Calculated properties

Mo5B2Si (space group I4/mcm, tetragonal) / r2SCAN / volume: 12.6 Å^3/atom [lab value: volume 12.46 Å³/atom (diffraction)]
BaSbBr (space group Fmmm, orthorhombic) / PBE / volume: 39.3 Å^3/atom
InNbS3, freestanding sheet, under an in-plane biaxial strain of +1.5% / PBEsol+SOC (remark: doubtful) / electronic DOS in a window of about ±0.2 eV centered on the Fermi energy: 0.375 states/eV per atom
TaP (space group Fm-3m) / optB88-vdW / volume: 16.3 Å^3/atom
Ni (space group Fm-3m, cubic) / PBEsol / ΘD (elastic): 514.8 K [lab value: Debye temperature 440 K (calorimetric)]
LaY (space group P3m1, trigonal) / PBE (remark: doubtful) / avg. Fermi velocity vF: 2.221 10⁵ m/s
ZrS2, freestanding sheet / LDA / mean nearest-neighbour (NN) spacing: 2.535 Å / out-of-plane distance between the outermost atoms: 2.888 Å / unit-cell parameter a: 3.609 Å / average nearest-neighbor distance at the 3-coordinate S site: 2.535 Å
HfZrTi2Se8 (space group Pmm2) / PBEsol / volume: 21.2 Å^3/atom
Sn3C2Ge (space group P63mc, hexagonal) / revTPSS / volume: 19.8 Å^3/atom
InGaO3 (space group R32, rhombohedral) / HSE06@PBE / calculated direct gap Eg,dir: 3.357 eV [lab value: InGaO3 (β-Ga2O3 type, C2/m): band gap 3.3 eV (approximate)]
InVTe4 (space group P21/m, monoclinic), ferromagnetic configuration / PBE+D3(BJ) / formation energy per atom: -0.16 eV atom⁻¹
La2ScAlO6 (space group I4/m, tetragonal), biaxially strained by +1.6% in the (001) plane / HSE06 / calculated direct gap Eg,dir: 5.133 eV
VSSe, freestanding sheet / PBE / unit-cell parameter a: 3.261 Å / b-axis lattice constant: 5.647 Å / mean nearest-neighbour (NN) spacing: 2.413 Å / out-of-plane distance between the outermost atoms: 3.227 Å
Ca2RuPbO6 (space group P4/mmm, tetragonal) / PBEsol / net magnetization: 0.23 Bohr magnetons per atom
TiNi5 (space group F-43m, cubic) / LDA / Hill-averaged Poisson ratio: 0.294 / polycrystalline longitudinal elastic wave velocity vl: 6.707 km/s / shear sound speed (polycrystalline): 3.622 km/s / ΘD (elastic): 542.0 K
Sc2InGaO6 (space group P-6m2, hexagonal) / MS2 (remark: doubtful: it includes the strain energy of another functional's geometry) / formation energy per atom: -2.62 eV atom⁻¹
Sn4SSeTe2 (space group C2/m) / LDA / volumetric mass density: 6.410 g cm⁻³ / mean nearest-neighbour (NN) spacing: 2.949 Å / unit-cell parameter a: 14.04 Å / b-axis lattice constant: 4.268 Å / c-axis length: 7.387 Å / conventional unit cell angle β: 100.1 °
ZrNbMo2 (space group P2/m, monoclinic) / r2SCAN (remark: doubtful) / avg. Fermi velocity vF: 4.507 10⁵ m/s
InGaP2 (space group P3m1, trigonal), -4.5% biaxial strain parallel to (0001), zero out-of-plane strain / r2SCAN (remark: without LO-TO splitting) / highest Γ-point phonon frequency: 411 cm⁻¹ [lab value: unstrained InGaP2 (alloy, F-43m): highest zone-centre phonon 372 cm⁻¹ (infrared transmission)]
ZrNb2MoN4 (space group Cm), +1% biaxial strain in the (100) plane / LAK / electronic DOS in a window of about ±0.2 eV centered on the Fermi energy: 0.217 states/eV per atom
GaAl2N3 (space group P3m1), +4.5% shear strain between [11-20] and [1-100] / PBEsol / lowest zone-centre optic mode frequency (negative when imaginary): 143.1 cm⁻¹ / average high-frequency dielectric constant: 5.001 / n_avg (long-wavelength limit, mean over directions): 2.236 [lab value: GaAl2N3 (alloy, P63mc): refractive index 2.176 (film, in the basal plane, prism coupling at 632.8 nm)]
BaCrSb2 (space group I4/mmm, tetragonal), +2.4% [100] uniaxial strain / r2SCAN / net magnetization: 0.00 Bohr magnetons per atom
SrTi2GeO6 (space group P4/mmm, tetragonal), external pressure of 4 GPa / mBJ (remark: doubtful) / reciprocal of the direction-averaged inverse hole effective mass: 1.394 m₀
KSbN2O8 (space group R-3, rhombohedral), biaxially strained by +1.5% in the (0001) plane / PBE / total energy per atom referenced to zero strain: 1.909 meV/atom / mean biaxial stress (tension positive): 1.735 GPa
KLaSiS4 (space group P21/m, monoclinic), uniaxially strained by -1.5% along [100], zero transverse strain / PBEsol / total energy per atom referenced to zero strain: 1.020 meV/atom / uniaxial normal stress (compression negative): -0.778 GPa
TiNbVN3 (space group P3m1, trigonal), biaxially strained by +1.6% in the (11-20) plane / PW91 / electronic DOS in a window of about ±0.2 eV centered on the Fermi energy: 0.486 states/eV per atom
willemite-II Si3N4, biaxially strained by +2% in the (001) plane / LDA / total energy per atom referenced to zero strain: 8.603 meV/atom / mean biaxial stress (tension positive): 7.309 GPa
W3GeSi5 (space group Imm2, orthorhombic), +2.25% shear, axes [100] and [001] / MACE-MPA-0 (machine-learned potential) / total energy per atom referenced to zero strain: 3.774 meV/atom / shearing stress: 3.900 GPa
YSc2N3 (space group Cmcm, orthorhombic) / PBE / formation energy per atom: -1.77 eV atom⁻¹
Y2In3N5 (space group I4/mmm, tetragonal) / PET-OMat-S (machine-learned potential) / formation energy per atom: -0.56 eV atom⁻¹
B1 ZnSe / PBEsol+D3(BJ) / volume: 17.6 Å^3/atom [lab value: ZnSe (F-43m): volume 22.76 Å³/atom (diffraction)]
SiGe3 (space group P-4m2, tetragonal), +3.6% biaxial strain parallel to (001), zero out-of-plane strain / GFN1-xTB (tight binding) (remark: without LO-TO splitting) / highest Γ-point phonon frequency: 268 cm⁻¹